BeCN2 (I-42d)
functional: r²SCAN+D4
static dielectric constant: 6

Mg2Al2S2Se3 (P-3m1)
functional: r²SCAN0
calculated E_gap: 3.4 eV

Zr2Pt2GeSn (R3m, rhombohedral)
functional: MN15
calculated E_gap: 2.4 eV

beta-rubidium silanide
functional: AFQMC
cohesive energy: 2.712 eV atom⁻¹

NbAgCo4 (F-43m)
functional: DFT (r2SCAN)
remark: doubtful
wavenumber of the lowest-lying optical phonon at the Brillouin zone centre (negative if imaginary): -133.3 1/cm

Ti2HfIn (Cmmm)
functional: optB88-vdW
DOS within ~0.4 eV of E_F: 1.227 states/eV per atom

HgSr2O2Cl2 (C2/m, monoclinic)
functional: DFT (r2SCAN)
remark: doubtful: two programs disagree under PBEsol
lattice constant a: 11.92 angstrom
min. Hg–1NN distance: 1.987 angstrom
maximum distance from Hg to its first-shell neighbors: 1.987 angstrom

Zn2CdSTe2 (I-4m2, tetragonal), +1.5% [001] uniaxial strain
functional: hybrid DFT (HSE06)
lattice constant a: 4.246 angstrom
length of lattice vector c: 18.45 angstrom
ρ_calc: 5.295 g/cm³
average nearest-neighbour interatomic distance: 2.571 angstrom
min. Cd–1NN distance: 2.799 angstrom
maximum distance from Cd to its first-shell neighbors: 2.799 angstrom

InNa4I5 (Immm, orthorhombic)
functional: DFT (PBEsol)
calculated E_g^dir: 2.255 eV

ordered Hf0.5Zr1.5Pd (P4mm, tetragonal)
functional: optB86b-vdW
calculated E_gap: 0.0 eV

AlRuNb (P-6m2, hexagonal)
functional: SCAN
DOS within ~0.2 eV of E_F: 0.751 states/eV per atom
average Fermi velocity: 4.466 10⁵ m/s

NiAs-type AlAs (P63/mmc), -1.2% biaxial strain in the (0001) plane
functional: DFT (r2SCAN)
remark: without LO-TO splitting
top zone-centre optical mode: 401 1/cm
measured: unstrained AlAs (zinc blende, F-43m): highest zone-centre phonon 363 cm⁻¹ (Raman)

PtMnBr6 (R-3, rhombohedral)
functional: hybrid DFT (HSE06)
remark: not the ground state
wavenumber of the lowest-lying optical phonon at the Brillouin zone centre (negative if imaginary): 64.70 1/cm

SnSi7 (P3m1)
functional: CHGNet 0.3.0 (machine-learned potential)
cell volume per atom: 22 Å3/atom

Zn4KP2As (P4/mmm, tetragonal)
functional: DFT (PBEsol)
remark: doubtful: the gap is so narrow that the bands may be inverted
average electron effective mass: 0.21 mₑ

CaMg2Hg2 (I4/mmm)
functional: MS0
cell volume per atom: 25 Å3/atom